Calculated properties

Formula & Space group & Case & Functional & Remark & Result & lab value \\
\hline
monoclinic Hf5CN4 & C2/m & - & r²SCAN+SOC & - & theoretical electronic band gap 0.00 eV & - \\
BaCu2GeS4 & P3121 & - & DFT-r2SCAN & - & a 6.226 Å; unit-cell edge length c 15.46 Å & a = 6.209 Å (single crystal, 296 K, single-crystal X-ray diffraction) \\
tetragonal Mg3Si2 & P4/mbm & - & DFT (LDA) & - & density of states N(E) averaged over approximately E_F ± 0.4 eV 0.296 states/eV per atom & - \\
Cs3K2AuAs2 & R-3m & (11-20) surface, 8.9 Å film & HISS & - & ionization potential 2.44 eV & - \\
NiAg2Zn5 & I4/mmm & (100) surface, 6.0 Å film & MACE-MPA-0 (machine-learned potential) & - & surface energy 0.94 J/m2 & - \\
double perovskite Ba2UZnO6 & - & Sr incorporated on the Ba sublattice, 1 in 8 & r²SCAN+SOC & - & theoretical widest band gap in the vicinity of the Fermi level 1.632 eV; theoretical E_gap (HOMO-LUMO) 1.632 eV & - \\
rock-salt ZnO & Fm-3m & - & LAK & doubtful: it includes the strain energy of another functional's geometry & formation enthalpy -1.64 eV per atom & ZnO (wurtzite, P63mc): formation enthalpy = -83.2 kcal/mol \\
(10-10)-oriented hexagonal Y2Pt3Cu surface & P63/mmc & 14.1 Å film & r²SCAN+SOC & - & electron work function 3.47 eV & - \\
CaScCuSe3 & Cmcm & Zn substituting for Cu, 1 in 6 & DFT-HSE06 & - & theoretical widest band gap in the vicinity of the Fermi level 1.530 eV; theoretical E_gap (HOMO-LUMO) 0.000 eV & - \\
(100)-oriented tetragonal YNi2B2C surface & I4/mmm & 5.3 Å film & MACE-MPA-0 (machine-learned potential) & - & surface energy 1.99 J/m2 & - \\
hexagonal Mg2ZnBN3 & P63/mmc & neutral N monovacancy (5-fold site), 42-atom cell & DFT (LDA) & - & theoretical widest band gap in the vicinity of the Fermi level 1.058 eV; theoretical E_gap (HOMO-LUMO) 0.000 eV & - \\
SrAgIn2Sn & I4mm & neutral Ag interstitial, 25-atom cell & r²SCAN+SOC & - & density of states N(E) averaged over approximately E_F ± 0.4 eV 0.248 states/eV per atom & - \\
Ba8Ca & I4/mmm & - & r²SCAN+SOC & doubtful: it includes the strain energy of another functional's geometry & formation enthalpy 0.04 eV per atom & - \\
IrRh2Pt & R-3m & (11-20) surface, 5.4 Å film & MS0 & doubtful: it includes the strain energy of another functional's geometry & surface energy 2.89 J/m2 & - \\
monoclinic SrY2Ag2Al7 & C2/m & neutral Y-on-Ag antisite, 36-atom cell & DFT-r2SCAN & - & density of states N(E) averaged over approximately E_F ± 0.4 eV 0.388 states/eV per atom & - \\
monoclinic CoPt2Ni3 & Cm & - & HISS & - & theoretical electronic band gap 0.00 eV & - \\
monoclinic Ag2HgSiSe2Te2 & C2 & neutral Cu interstitial defect, 32-atom cell, from the pure elements & r²SCAN+SOC & doubtful: it includes the strain energy of another functional's geometry & ΔE_f 1.08 eV & - \\
(010)-oriented monoclinic K2PbSeTe surface & P21/m & 9.0 Å film & DFT-PBEsol & - & EA 2.04 eV & - \\
tetragonal YCuSi & P4/nmm & neutral Si monovacancy, 24-atom cell & optPBE-vdW & - & density of states N(E) averaged over approximately E_F ± 0.4 eV 0.483 states/eV per atom & - \\
(0001)-oriented hexagonal RuIr3 surface & P63/mmc & 10.9 Å film & DFT-HSE06 & - & electron work function 5.52 eV & - \\
monoclinic MgZn2HgSeTe3 & Pm & - & DFT-r2SCAN & - & orientationally averaged effective hole mass (harmonic average) 0.455 m₀; Voigt–Reuss–Hill shear modulus 19.30 GPa; Hill-averaged Young's modulus 50.85 GPa; maximum phonon frequency at Γ (simulation cell) 275.3 cm-1; mixing energy relative to MgZn3SeTe3 and MgHg3SeTe3 in the Pmm2 structure 3.581 meV atom⁻¹; Poisson's ratio (Hill) 0.317 & - \\
AsS & C2/m & - & optPBE-vdW & doubtful: it relaxed to a cell whose proportions differ from the given one's by over 8% & density of states N(E) averaged over approximately E_F ± 0.4 eV 0.068 states/eV per atom & - \\
trigonal Sc3RuGa2Al3 & P31m & neutral Ru self-interstitial, 27-atom cell & DFT-HSE06 & - & density of states N(E) averaged over approximately E_F ± 0.4 eV 0.346 states/eV per atom & - \\
rock-salt YN & Fm-3m & Ru incorporated on the Y sublattice, 25% Ru & WC & - & net μ_spin per cell 1 μ_B; maximum local spin moment 0.609 μ_B & - \\
rhombohedral Mg3CdZn2S6 & R3m & neutral Zn monovacancy (site 1 of 2), 48-atom cell, from the pure elements & DFT-r2SCAN & - & ΔE_f 4.66 eV & - \\
trigonal NiCu3Al2 & P3m1 & Pt incorporated on the Ni sublattice (next to 6 Cu and 6 Ni), 25% Pt & HISS & - & density of states N(E) averaged over approximately E_F ± 0.4 eV 0.241 states/eV per atom; spin polarization near the Fermi level -1.25 %; net μ_spin per cell 0.961 μ_B & - \\
sulphotsumoite (Bi3Te2S) & - & Zn incorporated on the Bi sublattice (next to 3 Bi), 5.56% Zn & rVV10 & doubtful: the moment doesn't fit the electron count, so bands are partly filled on this k-mesh & theoretical E_gap (HOMO-LUMO) 0.000 eV & - \\
orthorhombic SrCa2ZnO4 & Cmcm & - & MACE-MPA-0 (machine-learned potential) & - & compression modulus 95 GPa & - \\
orthorhombic La2Zn3Ga4Sn & C222 & Lu incorporated on the La sublattice, 1 in 6 & SevenNet-l3i5 (machine-learned potential) & - & substitution energy 1.02 eV & - \\
WMo3Se8 & Imm2 & neutral W-on-Mo antisite (site 1 of 2), 24-atom cell & DFT-HSE06 & - & theoretical widest band gap in the vicinity of the Fermi level 1.402 eV; theoretical E_gap (HOMO-LUMO) 1.402 eV & - \\
triclinic TiSnSe4 & P-1 & Hf incorporated on the Sn sublattice, 1 in 4 & r²SCAN+D3(BJ)-ATM & doubtful: the cells may differ in a second way, such as a distortion that only some of them made, so their differences needn't come from the stated change & density of states N(E) averaged over approximately E_F ± 0.4 eV 0.230 states/eV per atom & - \\
(001)-oriented monoclinic YMoN3 surface & C2/c & 11.5 Å film & DFT-HSE06 & - & ionization potential 6.31 eV & - \\